We ran PET-OMAD-S (machine-learned potential) on LaAu₅ (space group P4/mmm) and found that its ΔEf is -0.34 eV/atom. When Na2GeTeO6 (space group R-3) is calculated with TPSS, the calculated band gap is 1.36 eV. When WAlS₄ (space group P2₁/c) is calculated with AM05, the density of states N(E) averaged over approximately EF ± 0.4 eV is 0.438 states/eV per atom. We ran PET-OMat-S (machine-learned potential) on Mo₆As₅P (space group P6̄2m) and found that its shear sound speed (polycrystalline) is 3.661 km/s and its elastic-constant Debye temperature TD is 480.0 K. We ran DFT-PBEsol on Pt₅RuGe₂Si (space group Amm2) and found that its calculated band gap is 0.00 eV. We ran optB88-vdW on Pt4Se3S5 (space group P3m1) and found that its average volume per atom is 20.3 A^3/atom. When Ba₂RuZnO₆ (space group Fm3̄m) (uniaxial strain ∥ [111]: -2%) is calculated with DFT (LDA) (remark: not the ground state), the density of states N(E) averaged over approximately EF ± 0.2 eV is 0.603 states/eV per atom, the spin polarization near EF is 62.13 % and the maximum atom-resolved spin moment is 1.040 μB. We ran Stillinger-Weber (force field) on Cd2Hg4STe5 (space group P3m1) (+1.5% uniaxial strain along [1-100]) (remark: without LO-TO splitting) and found that its highest phonon wavenumber at q = 0 (without LO–TO splitting) is 307 cm^-1. We ran r2SCAN+rVV10 on HfRuGa₅ (space group P4/mmm) and found that its average volume per atom is 16.5 A^3/atom. We ran DFT-HSE06 on CrZnAl2 (space group I-4m2) (remark: doubtful: a missing or small moment may come from starting with too little spin, or none) and found that its modulus of rigidity (Hill average) is 97.75 GPa, its Young's modulus (Voigt–Reuss–Hill average) is 236.8 GPa, its C11 is 221.1 GPa, its C12 is 126.9 GPa, its C13 is 64.50 GPa and its C33 is 276.3 GPa. We ran PET-OMAD-S (machine-learned potential) on NiCu₂Pt (space group P4/mmm) (remark: without LO-TO splitting) and found that its highest phonon wavenumber at q = 0 (without LO–TO splitting) is 246 cm^-1. We ran DFT-r2SCAN on Cd₄SSeTe₂ (space group P3m1) and found that its electron band mass is 0.10 mₑ. We ran SG4 on CaZnGe (space group P6₃mc) (pressurized to 0.5 GPa) and found that its density of states N(E) averaged over approximately EF ± 0.2 eV is 0.103 states/eV per atom. We ran DFT-r2SCAN on M'-gadolinium tantalate (-1% biaxial strain parallel to (001)) and found that its average volume per atom is 12.5 A^3/atom. As measured, unstrained GdTaO4 (P2/c) has a volume of 12.61 Å³/atom (diffraction). When CdZn3S3Te (space group P3m1) (at 2 GPa) is calculated with MACE-MPA-0 (machine-learned potential) (remark: without LO-TO splitting), the highest phonon wavenumber at q = 0 (without LO–TO splitting) is 316 cm^-1. We ran HSE06+BSE on lutetium oxide (Lu₂O₃) (space group Pnma) and found that its BSE refractive index at 589 nm is 2.132. When Lu2O3 (Ia-3) is measured, the refractive index is 1.9349 (single crystal, at 589.3 nm, small-prism refractometry).